First-principles data

HSE06 run on PtS2, ultrathin sheet, biaxial in-plane strain ε = +1% finished: E_vac − E_CBM = 4.37 eV
MACE-MPA-0 (machine-learned potential) run on Mg2Cd6S3Se5 (Cm, #8) finished: bulk modulus = 43 GPa
PBE run on Cs2SnGeBr6 (P4/mmm) finished: volume per atom = 38.9 Å3/atom
LAK run on MoCrO6 (Amm2, #38) finished: computed minimum vertical band gap = 2.166 eV
GFN1-xTB (tight binding) run on SC16 GaAs, under biaxial strain of +3% in the (111) plane finished: volume per atom = 23.0 Å3/atom [experimental value: unstrained GaAs (F-43m): volume = 22.59 Å³/atom (diffraction)]
rSCAN run on Cs3YBr6 (Fm-3m, #225), under 3 GPa (remark: doubtful) finished: hole effective mass mh* harmonically averaged over directions = 2.179 mₑ
PBEsol run on Cu2WBr6, ultrathin sheet finished: work function φ = 4.58 eV
PBEsol run on Fe5Co2Ni3 (P2/m), +1% uniaxial strain along [010] finished: net spin moment = 1.76 μB per atom
HSE06 run on MgGe2SnS5 (P3m1) finished: computed minimum vertical band gap = 0.696 eV
PBE run on rock-salt HfN finished: C44 = 115.5 GPa, Voigt-Reuss-Hill Poisson ratio ν_VRH = 0.260, polycrystalline longitudinal sound velocity = 5.909 km s⁻¹, shear sound speed (polycrystalline) = 3.366 km s⁻¹, Debye temperature derived from elastic moduli = 490.4 K [experimental value: C44 = 150 GPa (295 K, neutron scattering), Poisson's ratio = 0.25 (cubic), Debye temperature = 421 K (B1, calorimetric, computed per mole of metal atoms only, low-temperature specific heat)]
PBEsol run on Li2Ga (P-62m, #189) (remark: doubtful) finished: average nearest-neighbor distance = 2.618 Å, lattice constant a = 7.886 Å, average distance from the Li site to the atoms in its nearest-neighbour shell = 2.844 Å
EAM (force field) run on Fe2Pt3Ni3 (Pmmm, #47) finished: volume per atom = 12.1 Å3/atom
LDA run on Cd2HgF6 (Immm, #71), under biaxial strain of -2% in the (100) plane finished: lattice constant a = 3.891 Å, lattice parameter b = 5.260 Å, lattice parameter c = 11.13 Å, mass density = 7.862 g/cm^3, average nearest-neighbor distance = 2.269 Å, shortest bond length from Cd to its first coordination sphere = 2.260 Å
rev-vdW-DF2 run on Ti3S4Se2 (P-3m1, #164) (remark: doubtful: it includes the strain energy of another functional's geometry) finished: heat of formation = -1.41 eV/atom
PBEsol run on Pb2HfNbO6 (P4/mmm, #123), under biaxial strain of +2.4% in the (110) plane finished: average DOS within approximately ±0.2 eV of the Fermi level = 0.371 states/eV per atom, elastic strain energy = 12.01 meV atom⁻¹, average in-plane normal stress (+ tensile, − compressive) = 5.988 GPa
GLLB-SC run on GaAl3P2As2 (Pm, #6), +2.4% strain along [001], no Poisson relaxation finished: hole effective mass mh* harmonically averaged over directions = 0.297 mₑ